Calculated properties

When tetragonal RuTa2 [No. 139] (no spin) is calculated with r2SCAN meta-GGA, the formation enthalpy is -0.34 eV/atom. When monoclinic Mg2Se5W [No. 3] is calculated with r2SCAN+rVV10, the formation enthalpy is -0.88 eV/atom. Experiment gives Mn2Nb (C14 Laves, MgZn2-type, P63/mmc) a formation enthalpy of -45.04 kJ/mol (298 K, drop isoperibolic calorimetry in Ni bath). When tetragonal Mn2Nb [No. 139] is calculated with r2SCAN+rVV10, the formation enthalpy is -0.01 eV/atom. We ran r2SCAN meta-GGA on CuMgAuO2 [P4/mmm] and found that its formation enthalpy is -1.25 eV/atom. When tetragonal BaMnSbSe4 [No. 125] is calculated with r2SCAN meta-GGA, the formation enthalpy is -1.01 eV/atom. We ran r2SCAN meta-GGA on hexagonal Mn3Pd [No. 194] and found that its formation enthalpy is -0.25 eV/atom. We ran r2SCAN+U on monoclinic MgO6PdV2 [No. 12] and found that its formation enthalpy is -2.24 eV/atom. When rhombohedral ordered Ge0.25Si0.75 [No. 148] is calculated with r2SCAN meta-GGA, the formation enthalpy is 0.19 eV/atom. When monoclinic GeMn2Se6Ta [No. 11] is calculated with r2SCAN+rVV10, the formation enthalpy is -0.69 eV/atom. We ran r2SCAN meta-GGA on monoclinic GeS6Ti2Zn [No. 8] and found that its formation enthalpy is -1.06 eV/atom. We ran r2SCAN meta-GGA on U4Co4AlGe [P-4] and found that its formation enthalpy is -0.18 eV/atom. When half-Heusler IrSbTi [No. 216] is calculated with r2SCAN meta-GGA, the formation enthalpy is -0.94 eV/atom. We ran r2SCAN meta-GGA on tetragonal CoMnPaSi2 [No. 129] and found that its formation enthalpy is -0.62 eV/atom. We ran r2SCAN+rVV10 on Rb2PbLa6SnTe6 [Fm-3m] and found that its formation enthalpy is -1.50 eV/atom. We ran r2SCAN meta-GGA on tetragonal CMo4Ta [No. 129] and found that its formation enthalpy is -0.24 eV/atom. We ran r2SCAN meta-GGA on KClF4 [I4/mcm] and found that its formation enthalpy is -1.55 eV/atom. We ran r2SCAN meta-GGA on Cr6Ru [Fmmm] and found that its formation enthalpy is 0.08 eV/atom. When tetragonal CuSrTi [No. 139] is calculated with r2SCAN meta-GGA, the formation enthalpy is -0.05 eV/atom. When monoclinic niobium triselenide [No. 11] (no spin) is calculated with r2SCAN+rVV10, the formation enthalpy is -0.70 eV/atom. We ran r2SCAN meta-GGA on SrMnN2 [P21/c] and found that its formation enthalpy is -0.81 eV/atom. We ran r2SCAN+rVV10 on Pd3V2O10 [P42/mnm] and found that its formation enthalpy is -1.40 eV/atom. We ran r2SCAN+rVV10 on monoclinic OsRhS5Y [No. 12] and found that its formation enthalpy is -1.01 eV/atom. We ran r2SCAN meta-GGA on Ge3WN4 [P1] and found that its formation enthalpy is -0.24 eV/atom. We ran r2SCAN meta-GGA on trigonal GaMn2Ni3 [No. 164] and found that its formation enthalpy is -0.34 eV/atom. When trigonal CsFe3Mo2O11 [No. 150] is calculated with r2SCAN+U, the formation enthalpy is -1.83 eV/atom. We ran r2SCAN meta-GGA on monoclinic O24Ru4Sr8TeW [No. 10] and found that its formation enthalpy is -2.24 eV/atom. We ran r2SCAN meta-GGA on trigonal Al5Fe2Ge3 [No. 156] and found that its formation enthalpy is -0.11 eV/atom. When Cr2Si [I4/mmm] is calculated with r2SCAN meta-GGA, the formation enthalpy is -0.07 eV/atom. We ran r2SCAN meta-GGA on BeB2O4 [I-42d] and found that its formation enthalpy is -2.58 eV/atom. We ran r2SCAN meta-GGA on orthorhombic Fe6Ga2Zn [No. 69] and found that its formation enthalpy is -0.06 eV/atom. We ran r2SCAN meta-GGA on monoclinic AsCa2MnO6 [No. 9] and found that its formation enthalpy is -2.40 eV/atom. When monoclinic Bi2Ni2S5 [No. 12] is calculated with r2SCAN+rVV10, the formation enthalpy is -0.38 eV/atom.